Crystal & Space group & System & Method & Calculated band gap [eV] & measured \\
\hline
tetragonal WSe$_3$ & P4/ncc & (001) in-plane biaxial strain of -1% & HSE06 & 0.67 & - \\
Cs2Te & Fm-3m & - & HSE06@PBE & 2.65 & Cs2Te (Pnma): band gap = 3.2 eV (p-type) \\
tetragonal HfGeTiSiO$_8$ & I$\bar{4}$m2 & - & HSE06 & 2.72 & - \\
orthorhombic Na$_2$TaNbO$_6$ & Amm2 & uniaxial strain ∥ [010]: +1.6% & HSE06@PBE & 4.14 & - \\
NaHP2O6 & R32 & - & HSE06@PBE & 3.67 & - \\
monoclinic InGa$_2$AlO$_6$ & Cm & pressurized to 6 GPa & HSE06@PBE & 3.82 & - \\
Bi3SbSe3Te3 & Cm & +2% biaxial strain in the (001) plane & HSE06@PBE & 0.93 & - \\
HgCd4Te5 & I-4 & on the lattice of HgZn4Te5 & HSE06@PBE & 1.61 & unstrained HgCd4Te5 (alloy, F-43m): band gap = 1.05 eV (300 K, optical transmission) \\
orthorhombic OsPSb & Pmn2$_1$ & - & HSE06@PBE & 0.80 & - \\
wurtzite AlN & P63mc & +0.75% shear strain between [0001] and [1-100] & PBEsol & 4.11 & unstrained AlN (wurtzite, P63mc): band gap = 6.2 eV (300 K, direct) \\
matlockite (PbFCl) & P4/nmm & (100) in-plane biaxial strain of -3% & GW (G₀W₀@PBE) & 5.15 & unstrained PbFCl (P4/nmm): band gap = 5.2 eV (single crystal, reflection spectroscopy) \\
Ge2InSbTe5 & Cm & - & HSE06 & 0.48 & - \\
CsHgBr3 & P63/mmc & - & PBE & 1.67 & CsHgBr3 (trigonal noncentrosymmetric, P32): band gap = 3.0 eV (powder, UV-vis diffuse reflectance) \\
Ti3Nb2VN6 & Amm2 & +3% biaxial strain in the (001) plane & PBE & 0.00 & - \\
triclinic Na$_4$CuPdF$_8$ & P$\bar{1}$ & (100) in-plane biaxial strain of +0.8% & HSE06 & 3.42 & - \\
monoclinic ZrTiV$_2$O$_8$ & Cm & - & HSE06 & 2.74 & - \\
cubic K$_2$TlScBr$_6$ & Fm$\bar{3}$m & pressurized to 4 GPa & HSE06 & 3.11 & - \\
cubic Co$_2$P & Fm$\bar{3}$m & (001) in-plane biaxial strain of +1.5% & PBEsol & 0.00 & - \\
In3Cu5O4 & Cm & - & PBEsol & 0.00 & - \\
rhombohedral SnGeTe$_2$ & R$\bar{3}$m & +2.25% shear deformation between [1$\bar{1}$00] and [0001] & B3LYP & 0.71 & - \\
HfMoS4 & - & sheet, +2.25% biaxial strain in its plane & rev-vdW-DF2 & 0.00 & - \\
rhombohedral La$_2$ZnZrO$_6$ & R$\bar{3}$ & - & PBEsol & 3.78 & - \\
SnSi7C8 & Pm & - & HSE06@PBE & 2.47 & - \\
cubic Li$_2$AgIn & F$\bar{4}$3m & - & PBEsol & 0.00 & - \\